Simulation summary

compound & symmetry & method & heat of formation [eV atom⁻¹] & experimental value \\
\hline
orthorhombic Cs1 O2 Sb1 & No. 57 & r2SCAN+rVV10 & -1.7 & - \\
tetragonal Na2 Sr1 Zn1 & No. 99 & r²SCAN & 0.0 & - \\
triclinic B6 Nb3 Ni2 Rh4 & No. 1 & r²SCAN & -0.6 & - \\
tetragonal Fe1 K1 Se2 & No. 119 & r²SCAN & -0.9 & - \\
hexagonal O5 Re2 & No. 191 & r²SCAN & -1.3 & - \\
monoclinic Hg2 O8 Te3 & No. 15 & HSE06 & -0.8 & - \\
rhombohedral Br6 Hf1 In1 Li1 & No. 146 & r²SCAN & -1.4 & - \\
orthorhombic B2 O5 Ti1 & No. 52 & r2SCAN+rVV10 & -2.8 & - \\
trigonal Cd1 Cl4 O2 Tb2 & No. 164 & r2SCAN+rVV10 & -2.8 & - \\
triclinic La2 Mg1 O10 Si3 & No. 2 & r²SCAN & -3.3 & - \\
tetragonal La1 Rh2 Si2 & No. 139 & r²SCAN & -1.1 & - \\
hexagonal B6 Re1 Ti2 & No. 187 & r²SCAN & -0.7 & - \\
LiZn2O(BO3) & Pc & r²SCAN & -2.1 & - \\
cubic Ba2 Fe1 H6 & No. 225 & r²SCAN & -0.5 & - \\
tetragonal Nb1 Te4 & No. 124 & r2SCAN+rVV10 & -0.4 & - \\
hexagonal Mg1 N2 Zr1 & No. 187 & r2SCAN+rVV10 & -1.5 & - \\
galena (PbS) & No. 225 & r²SCAN & -0.7 & formation enthalpy -100 kJ/mol (298 K) \\
tetragonal Ca1 Cu2 P2 & No. 139 & r²SCAN & -0.7 & - \\
antifluorite Li$_2$S & - & vdW-DF3-opt2 & -1.4 & formation enthalpy -441.4 kJ/mol (298 K) \\
Ag2AlBS4 & Pc & r²SCAN & -0.6 & - \\
monoclinic Hf1 Li2 Mg2 Se4 Te1 & No. 12 & r²SCAN & -1.3 & - \\
rhombohedral Bi2 Na1 Sn2 & No. 166 & r2SCAN+rVV10 & -0.1 & - \\
trigonal C1 Cl2 Mo2 & No. 164 & r2SCAN+D4 & -0.6 & - \\
tetragonal Cl2 Cs1 F2 Rb1 & No. 107 & r2SCAN+rVV10 & -2.1 & - \\